Calculated properties

We ran r2SCAN0 on orthorhombic InYBa2Se5 (Cmc21, orthorhombic) (on the r2SCAN+rVV10 structure) and found that its computed least direct gap is 2.96 eV. Experimentally, InYBa2Se5 (Cmc21) has a band gap of 2.31 eV (powder, diffuse reflectance).
We ran an optimally tuned hybrid with spin-orbit coupling on monoclinic Ta2Rb3AsS11 (Cc, monoclinic) (on the r2SCAN+rVV10 structure) and found that its computed least direct gap is 3.37 eV. In experiments on Ta2Rb3AsS11 (Cc), the optical gap is 2.21 eV (powder, electronic absorption spectroscopy).
When Cs2ZnSn3Se8 (P212121) is calculated with HSE06+D3, the computed least direct gap is 1.96 eV. When Cs2ZnSn3Se8 (P212121) is measured, the band gap is 2.12 eV (orthorhombic).
We ran TASK on rock-salt calcium telluride (on the r2SCAN+rVV10 structure) and found that its computed least direct gap is 3.88 eV.
We ran hybrid DFT (HSE06) on grossular garnet Al2Ca3Si3O12 and found that its computed least direct gap is 7.06 eV.
We ran B3LYP on monoclinic V3BiPb3O12 (Cc, monoclinic) (on the r2SCAN structure) and found that its computed least direct gap is 4.21 eV.
When rhombohedral tetracesium lead hexabromide (on the r2SCAN+rVV10 structure) is calculated with r2SCANh, the computed least direct gap is 4.81 eV. Measurements on it find an optical gap of 3.6 eV (powder, 295 K, diffuse reflectance).
We ran mBJ on AgAlTe2 (I-42d) (on the r2SCAN+rVV10 structure) and found that its computed least direct gap is 2.13 eV. Experiment gives it a band gap of 2.27 eV (300 K, room-temperature measurement quoted from Tell et al.).
We ran hybrid DFT (HSE06) on Tl2O3 (Ia-3) and found that its computed least direct gap is 0.29 eV. Measurements on it find a band gap of 1.6 eV (avicennite).
When chalcopyrite cadmium silicon arsenide (on the r2SCAN structure) is calculated with G₀W₀@PBE, the computed least direct gap is 1.24 eV. As measured, it has a band gap of 1.55 eV (chalcopyrite, at Γ).
When cubic CdYb2S4 (Fd-3m, cubic) (on the r2SCAN structure) is calculated with HISS, the computed least direct gap is 2.63 eV. Experiment gives it an optical gap of 2.5 eV (spinel, approximate, optical absorption).
When olivine ZnTm2S4 (on the r2SCAN structure) is calculated with TASK (remark: 4f levels left out), the computed least direct gap is 3.69 eV. When it is measured, the band gap is 3.6 eV (olivine type).